Simulation summary

Calculations on the (0001) surface of Nb2Re in P-3m1 with r2SCAN yield a surface energy of 2.74 J/m2. Calculations on the (001) surface of Ag48HgS23 in Amm2 with r2SCAN yield a surface energy of 0.27 J/m2. Calculations on the (10-11) surface of Sc3Ni7B2 in R-3m (no spin) with r2SCAN yield a work function of 3.42 eV. With r2SCAN, we obtain for the (10-11) surface plane of VB3 in P63/mmc a surface energy of 3.44 J/m2. Calculations on Mn4GaSe8 in F-43m with r2SCAN+rVV10 yield a mean surface energy of the equilibrium shape of 0.37 J/m², a flatness of the equilibrium shape of 1, an elongation of the equilibrium shape of 1 and a formation energy of a 5 nm particle of -0.653 eV per atom. Calculations on Nd3Zn2I in P4/mmm with a learned potential, on a structure that the potential relaxed and DFT didn't yield a volume by a learned potential, on a structure that it relaxed and DFT didn't of 25.79 Å³ per atom, a formation energy by a learned potential, on a structure that it relaxed and DFT didn't of -0.522 eV per atom and an energy above rivals by a learned potential, on a structure that it relaxed and DFT didn't of 65 meV per atom. Calculations on the (22-1) surface plane of Nd8O9Se3 in P21/m with r2SCAN (remark: on (22−1), C next to Nd, H to O) yield a barrier to splitting gaseous CH4 in r2SCAN of 0.39 eV, a barrier to splitting adsorbed CH4 in r2SCAN of 0.65 eV, a transition-state energy for splitting CH4 in r2SCAN of 0.39 eV and an energy of CH4's fragments side by side in r2SCAN of 0.14 eV. Calculations on CsBaSb in Pnma with r2SCAN+rVV10 yield a volume of 47.2 Å³/atom. With r2SCAN, we obtain for Y3Sc2Al3O12 garnet a bulk modulus of 171 GPa. Calculations on TaNi5 in F-43m with r2SCAN yield a volume of 11.5 Å³/atom. With RPBE, we obtain for the (10-1) surface plane of Y4GaTe3 in P2/c an adsorption energy of whole NH3 in RPBE of -0.76 eV. With r2SCAN, we obtain for Co5Rh16Ge7 in P4/mmm a volume of 14.1 Å³/atom. Calculations on the (210) surface plane of TaMnSi in Pnma with r2SCAN yield a work function of 4.64 eV. Calculations on Al5Mo7N14 in C2221 with r2SCAN yield a density of 6.68 g/cm³, an energy above competing phases of 48 meV/atom, a cohesive energy of 5.73 eV/atom and a states at Fermi level of 0.14 per eV per atom. Calculations on monoclinic Ga2O3 with an optimally tuned hybrid (PBE-based) yield a tuned share of exact exchange at short range of 27.5 % and a spread of the Wannier function that it's tuned on of 1.05 Å². Calculations on Cs5SbTe4O4F26 in P1 with HSE06 yield a theoretical band gap of 5.07 eV. With r2SCAN, we obtain for Sc4Ir3Hg2 in R-3m a magnetic moment of 0.00 μB/atom. Calculations on monoclinic As2Se3 in P21/c with r2SCAN+rVV10 yield a volume of 26.1 Å³/atom. Experimentally, it has a volume of 25.62 Å³/atom (diffraction). With r2SCAN, we obtain for the (001) surface plane of Y3Ni2RhSb3 in I-4m2 (spin polarization neglected) a work function of 3.74 eV. With r2SCAN, we obtain for Ag2CdSiS4 in Pmn21 a bulk modulus of 61 GPa. With r2SCAN, we obtain for the (0001) surface of Ti4ON in P-3m1 (another cut) a surface energy of 2.22 J/m2. Calculations on Cs3Rb2C6 in C2221 with r2SCAN+rVV10 yield a formation energy of 0.00 eV/atom. Calculations on Nb2O5 in P41212 with r2SCAN yield a density of 4.51 g/cm³, an energy above competing phases of 6 meV/atom and a cohesive energy of 6.75 eV/atom. In the lab, Nb2O5 (phase not stated) shows a density of 4.5 g/cm³ and a cohesive energy of 6.85 eV per atom (atomization enthalpy at 298 K, from measured heats, thermochemical cycle). Calculations on HgZnGa3As3Se2 in Pca21 with r2SCAN+rVV10 yield a volume of 23.6 Å³/atom.